Experiment gives unstrained PbS (Fm-3m) a band gap of 0.41 eV (powder, diffuse reflectance). WC predicts that galena (lead(II) sulfide) [#225] (+1% (111) biaxial strain) has a theoretical bandgap energy of 0.2 eV.
r2SCAN gives Cd2MgSe2Te [#44] a static k value of 9.
HSE06 predicts that BSiPN4 [R3] (+3% biaxial strain in the (10-10) plane) has a theoretical bandgap energy of 5.4 eV.
rMS-RPBEl predicts that Pb2Cd3STe4 [R3m] has a m_h* (harmonic average over directions) of 1.963 m₀.
rev-vdW-DF2 predicts that Zn2In2O5 [R3m] has a m_h* (harmonic average over directions) of 2.023 m₀.
PBEsol gives Ca6MgCd3In2 [I4mm] a ΔH_f of -0.4 eV/atom.
PBEsol predicts that Al5RuTi2 [#65] has a V/N of 15 Å³/atom.
HSE06 gives InAgS2O8 [#12] a theoretical bandgap energy of 4.5 eV.
vdW-DF-C09 predicts that GaIn3P2Sb2 [#25] (remark: without LO-TO splitting) has a highest optical phonon frequency at Γ of 301 cm^-1.
MACE-MPA-0 (machine-learned potential) predicts that FeNb2 [#140] has a lowest optical-branch frequency at the BZ center (negative for an imaginary mode) of 98.19 cm^-1.
PBEsol gives Rh2RuHfB [#123] a product of resistivity and electron mean free path in the ab plane of 16.87 10⁻¹⁶ Ω m², a (ρλ)_c of 9.178 10⁻¹⁶ Ω m², a ν_H of 0.282, a polycrystalline P-wave velocity of 5.908 km/s, a transverse acoustic velocity v_T in polycrystalline form of 3.257 km/s and a θ_D from elastic constants of 453.6 K.
MACE-MPA-0 (machine-learned potential) gives Cu4Au5 [#139] (remark: without LO-TO splitting) a highest optical phonon frequency at Γ of 165 cm^-1.
r2SCAN predicts that Mo2CaO5 [#11] (-1.5% (100) biaxial strain) has a theoretical bandgap energy of 0.0 eV.
HSE12s predicts that Ti2Ge [I4/mcm] has a density of states within about 0.4 eV of the Fermi energy of 0.409 states/eV per atom and a max. Γ phonon freq. (computed cell) of 355.4 cm^-1.
PBEsol gives Mg2ZnO3 [P4/nmm] (+3% uniaxial strain along [100]) a strain energy of 6.517 meV per atom and a σ_uniaxial (tensile > 0) of 7.372 GPa.
SevenNet-l3i5 (machine-learned potential) predicts that Heusler InAu2Hf has a lowest optical-branch frequency at the BZ center (negative for an imaginary mode) of 56.06 cm^-1.